First-principles data

| Crystal | Space group | Case | Functional | Remark | Result | experimental value |
|---|---|---|---|---|---|---|
| W2N (ditungsten nitride) | P63/mmc | - | HSE06 | without LO-TO splitting | top zone-centre optical mode 603 1/cm | - |
| GeMg2O8SnZn2 | C2/m | - | LDA | - | calculated energy band gap 2.17 eV | - |
| CaGeIn | C2/m | - | PBEsol | without LO-TO splitting | top zone-centre optical mode 194 1/cm | - |
| AlMgY2 | P4/mmm | - | PBEsol | - | enthalpy of formation -0.29 eV per atom | - |
| N2SiSr | I-42d | - | revM06 | - | atomic volume 13.1 Å³ per atom | N2SiSr (P21/c): volume = 13.81 Å³/atom (diffraction) |
| IrSrTa | P4/nmm | - | HSE06 | - | atomic volume 25.9 Å³ per atom | - |
| As2B2BaO7 | R32 | at the lattice parameters of BaSb2B2O7 | HSE06 | - | calculated energy band gap 5.33 eV | - |
| PbSnTe2 | R3m | under uniaxial strain of -1.2% in the [1-100] direction | r²SCAN | - | calculated smallest direct gap 1.206 eV | - |
| AsCaGaO | P63mc | - | HSE06 | - | enthalpy of formation -1.72 eV per atom | - |
| CsH2K4RbTe2 | I4/mmm | under uniaxial strain of -1.5% in the [110] direction | r²SCAN | - | atomic volume 33.2 Å³ per atom | - |
| Mg4RbSr | F-43m | at the lattice parameters of BaSrMg4 | MS0 | doubtful | density of electronic states g(E) within roughly 0.2 eV on either side of the Fermi level 0.786 states/eV per atom | - |
| Y2CuAl3 | P3m1 | - | MACE-MPA-0 (machine-learned potential) | - | atomic volume 20.5 Å³ per atom | - |
| KLi2F3 | Immm | - | PBEsol | - | CBM effective mass 0.64 m_e | - |
| Co4ZnZr3 | R-3m | - | PBEsol | - | lowest zone-center optical phonon frequency (negative if imaginary) 95.86 1/cm | - |
| HgCN2 | P21/c | +3% biaxial strain in the (010) plane | r2SCAN+rVV10 | - | total energy per atom referenced to zero strain 5.499 meV/atom; ⟨σ∥⟩ (tension positive) 1.839 GPa | - |
| MoSiV | Ima2 | - | TPSS | doubtful: it includes the strain energy of another functional's geometry | enthalpy of formation -0.42 eV per atom | - |
| RaNaSF | P4/nmm | - | HISS | - | bulk elastic modulus 42 GPa | - |
| Cl2CuLi4N | Immm | - | HSE12s | - | atomic volume 15.5 Å³ per atom | - |
| Hf2MnVPt4 | Cmmm | on the lattice of Mo2MnVPt4 | AM05 | - | total magnetic moment per atom 0.34 μB/atom | - |
| Sc2ZnZr | P4/mmm | - | LDA | doubtful: the average over energy may be far from the value at the Fermi level itself, and can even change the other way | density of electronic states g(E) within roughly 0.2 eV on either side of the Fermi level 0.988 states/eV per atom | - |
| HfMg2N4Zr | P2/m | - | MS1 | doubtful | CBM effective mass 0.36 m_e | - |
| In3AlTe6 | R3 | - | PBEsol | - | lowest zone-center optical phonon frequency (negative if imaginary) 35.91 1/cm | - |
| AsIn5NP3 | R3m | - | MACE-MPA-0 (machine-learned potential) | - | enthalpy of formation -0.08 eV per atom | - |
| AlAu5 | Cmmm | - | PBEsol | - | enthalpy of formation -0.17 eV per atom | - |